Formula & Symmetry & observed & Method & Result \\
\hline
Ca4Al6WO16 & I-43m & a = 9.29 Å (diffraction) & BEEF-vdW & cell length a 9.470 Å \\
AgCd2GaS4 & Pmn21 & a = 8.139, b = 6.939, c = 6.601 Å (on the paper's own axes) & vdW-DF-cx & cell length a 8.112 Å; b-axis length 6.891 Å; lattice constant c 6.605 Å \\
PrB$_{6}$ & Pm$\bar{3}$m & a = 4.13 Å (cubic, X-ray diffraction) & revTPSS & cell length a 4.124 Å \\
Ca4LaO(BO3)3 & Cm & a = 8.168, b = 16.081, c = 3.63 Å (X-ray diffraction, on the paper's own axes) & MS2 & cell length a 8.143 Å; b-axis length 16.025 Å; lattice constant c 3.627 Å; β 101.48 degrees \\